Calculated properties

According to rVV10, MoReTe$_4$ [P$\bar{6}$m2] has a density of states at the Fermi level of 0.659 states/eV per atom, a spin polarization near the Fermi level of 27.08 % and a maximum atom-resolved spin moment of 0.429 μ_B. According to DFT (PBEsol), Co$_2$Ni$_3$Si$_{10}$ [Immm] (+2% biaxial strain in the (001) plane, other dimensions held) has a mean density of states in a window of roughly ±0.4 eV centred on E$_F$ of 0.204 states/eV per atom, a strain energy E$_s$ of 12.34 meV/atom and a half-trace of the in-plane stress tensor (compression negative) of 7.322 GPa. At the AM05 level, CsFe$_2$Se$_3$ [Cmcm] (remark: not the ground state) shows a mean density of states in a window of roughly ±0.4 eV centred on E$_F$ of 0.782 states/eV per atom, a spin polarization near the Fermi level of 19.73 % and a maximum atom-resolved spin moment of 2.568 μ_B. In experiments on it, the ordered moment is 1.77 μB (for Fe, 3 K, neutron powder diffraction). According to DFT (LDA), a two-dimensional structure of silicon ditelluride (SiTe$_2$) has a work function Φ of 4.98 eV. At the PBE+D3(BJ) level, greenockite (cadmium sulphide) (+4.5% shear strain between [11-20] and [0001]) shows a frequency of the lowest Γ-point optical mode (negative values denote imaginary frequencies) of 37.44 cm-1. According to hybrid DFT (HSE06), W$_2$MoSi$_6$ [C222] (-2.4% biaxial strain in the (100) plane) has a calculated band gap of 0.26 eV. At the DFT (PBEsol) level, Sn$_4$S$_5$Se$_3$ [Cm] (-0.8% biaxial strain in the (001) plane) shows a length of lattice vector a of 12.74 Å, a cell length b of 7.362 Å, a unit-cell parameter c of 7.471 Å, a crystal density of 5.020 g cm⁻³, an average nearest-neighbor distance of 2.602 Å and a shortest center-to-vertex distance in the Sn coordination polyhedron of 2.563 Å. According to DFT (LDA), wurtzite magnesium telluride (-3.6% biaxial strain in the (0001) plane, other dimensions held) has a strain energy E$_s$ of 25.70 meV/atom and a half-trace of the in-plane stress tensor (compression negative) of -3.729 GPa. At the DFT (LDA) level, TiMoSe$_2$Te$_2$ [Pm] shows a heat of formation of -0.58 eV/atom. At the PBE+D3 level, BaBiS$_2$F [P4/nmm] shows a heat of formation of -1.84 eV/atom. According to DFT (r2SCAN), Pb4FeRuTa2O12 [I4/mmm] (-3% uniaxial strain along [100]) has a net magnetization of 0.30 μ_B/atom. At the CHGNet 0.3.0 (machine-learned potential) level, LuFeCrO$_4$ [R3m] shows a V/N of 12.7 A^3/atom. According to DFT (PBEsol), a two-dimensional structure of HfReS$_2$Se$_2$ has a mean density of states in a window of roughly ±0.2 eV centred on E$_F$ of 0.283 states/eV per atom. At the AM05 level, aluminium niobate (AlNbO$_4$) [Pnc2] (-2.25% biaxial strain in the (100) plane) shows a calculated lowest direct band-gap energy E$_{dir}$ of 3.248 eV. At the rSCAN level, a two-dimensional structure of WPCl (+4% biaxial strain in its plane) shows a strain energy E$_s$ of 37.00 meV/atom and an average in-plane stress σ$_{2D}$ (+ tensile, − compressive) of 4.886 N/m. According to LAK, K3NaCrCl6 [R-3m] has a mean density of states in a window of roughly ±0.4 eV centred on E$_F$ of 0.241 states/eV per atom, a spin polarization near the Fermi level of 100 % and a maximum atom-resolved spin moment of 3.757 μ_B. At the PET-OMat-S (machine-learned potential) level, NiCu$_3$ [C2/m] shows a heat of formation of 0.01 eV/atom. At the RPBE+SOC level, a two-dimensional structure of WMo$_2$S$_6$ (+1.2% biaxial strain in its plane) shows a calculated band gap of 1.33 eV. According to DFT (PBEsol), NiHgAl$_4$ [R$\bar{3}$m] (-3% biaxial strain in the (0001) plane) has a length of lattice vector a of 4.013 Å, a unit-cell parameter c of 21.80 Å, a crystal density of 6.016 g cm⁻³, an average nearest-neighbor distance of 2.423 Å, a shortest center-to-vertex distance in the Hg coordination polyhedron of 2.653 Å and a maximum first-shell bond length around mercury of 2.901 Å. At the DFT (PBEsol) level, TiPdZn$_2$ [Fm$\bar{3}$m] (+1.6% uniaxial strain along [110]) shows a mean density of states in a window of roughly ±0.2 eV centred on E$_F$ of 0.508 states/eV per atom, an average Fermi velocity of 3.088 10⁵ m/s, a strain energy E$_s$ of 1.270 meV/atom and a uniaxial stress (tension positive) of 1.960 GPa. According to DFT (LDA), Fe2Ni4GeSi [P4/mmm] (+1% biaxial strain in the (001) plane) has a V/N of 10.7 A^3/atom. At the DFT (PBEsol) level, cubic Laves phase YIr$_2$ (-1.5% biaxial strain in the (001) plane) shows a calculated band gap of 0.00 eV. Experiment gives unstrained YIr2 (Fd-3m) a band gap of 0 eV (a metal, no gap). At the DFT (PBE) level, Co$_3$NiSi$_4$ [R3] (+1.5% biaxial strain in the (0001) plane) shows a mean density of states in a window of roughly ±0.2 eV centred on E$_F$ of 0.403 states/eV per atom, a strain energy E$_s$ of 5.785 meV/atom and a half-trace of the in-plane stress tensor (compression negative) of 5.635 GPa. At the DFT (PBE) level, La$_2$CoAlO$_6$ [P4/mmm] (+2% biaxial strain in the (100) plane) shows a strain energy E$_s$ of 10.15 meV/atom and a half-trace of the in-plane stress tensor (compression negative) of 7.230 GPa.